HgZn7Se8 (space group Pm), Cl substituting for Se (site 3 of 8), 1 in 16 by r²SCAN → calculated widest gap in the density of states around E_F 0.968 eV, calculated energy separation between the highest filled and lowest empty states 0.000 eV
Zn6MgO7 (space group Cm), neutral vacancy on the O sublattice (V(O)) (site 7 of 7), cell size N_atoms = 28 by AM05 → calculated widest gap in the density of states around E_F 1.465 eV, calculated energy separation between the highest filled and lowest empty states 1.465 eV
Zn3BeSe4 (space group P-43m), Ga on the Zn site (Ga(Zn)), substituted fraction x = 1/12 by r²SCAN → calculated widest gap in the density of states around E_F 1.781 eV, calculated energy separation between the highest filled and lowest empty states 0.000 eV
alpha-RbN3 (space group I4/mcm), Ca substituting for Rb, 1 in 8 by r²SCAN → calculated widest gap in the density of states around E_F 4.275 eV, calculated energy separation between the highest filled and lowest empty states 0.000 eV
ZnTe (space group P6_422), Mg on the Zn site (Mg(Zn)), substituted fraction x = 1/12 by LDA → calculated widest gap in the density of states around E_F 0.431 eV, calculated energy separation between the highest filled and lowest empty states 0.431 eV [observed: undoped ZnTe (F-43m): band gap = 2.26 eV (298 K)]
Bi2S3O12 (space group C2/c) by HSE → calculated widest gap in the density of states around E_F 6.027 eV, calculated energy separation between the highest filled and lowest empty states 6.027 eV
Ba3CaGe2O8 (space group P-3m1), Cl substituting for O (2-fold site), 1 in 16 by DD-r²SCANH (remark: doubtful) → calculated widest gap in the density of states around E_F 3.110 eV
InGaPSb (space group I212121), neutral Sb-on-P antisite, 32-atom cell by OFR2 → calculated widest gap in the density of states around E_F 0.284 eV, calculated energy separation between the highest filled and lowest empty states 0.284 eV
ordered Ge0.2Si0.8 (space group I4_1/a), P on the Ge site (P(Ge)), substituted fraction x = 1/8 by r²SCAN → calculated widest gap in the density of states around E_F 0.736 eV, calculated energy separation between the highest filled and lowest empty states 0.000 eV [observed: Ge0.2Si0.8 (alloy, amorphous): optical gap = 1.62 eV (film, hydrogenated (a-Si1-xGex:H), glow discharge)]
ReSTe (space group F-43m), Cd substituting for Re, 1 in 16 by HSE → calculated widest gap in the density of states around E_F 0.215 eV, calculated energy separation between the highest filled and lowest empty states 0.000 eV
ordered Ga0.25Al0.75P0.25Sb0.75 (space group Amm2) by mBJ → calculated widest gap in the density of states around E_F 0.899 eV, calculated energy separation between the highest filled and lowest empty states 0.899 eV
Pt2SnHfS8 (space group P1) by HSE06+D3(BJ) → calculated widest gap in the density of states around E_F 1.604 eV, calculated energy separation between the highest filled and lowest empty states 1.604 eV
β-OsP4 (space group P-1), Si on the P site (Si(P)) (site 4 of 6), substituted fraction x = 1/36 by N12 → calculated widest gap in the density of states around E_F 1.132 eV, calculated energy separation between the highest filled and lowest empty states 0.000 eV [observed: undoped OsP4 (h, triclinic, P-1): band gap = 0.6 eV (powder, 450 to 500 K, thermal gap, twice the resistivity activation energy, resistivity vs temperature)]
wolframite-type TaGaO4 by HSE → calculated widest gap in the density of states around E_F 5.200 eV, calculated energy separation between the highest filled and lowest empty states 5.200 eV [observed: band gap = 4.61 eV (powder, diffuse reflectance)]
Al3AgAs2Se2 (space group P-4m2), P on the Se site (P(Se)), substituted fraction x = 1/8 by r²SCAN+D4 → calculated widest gap in the density of states around E_F 1.315 eV, calculated energy separation between the highest filled and lowest empty states 0.000 eV
wurtzite ZnO (space group P63mc) by HSE → calculated widest gap in the density of states around E_F 2.522 eV, calculated energy separation between the highest filled and lowest empty states 2.522 eV [observed: band gap = 3.2 eV (bulk)]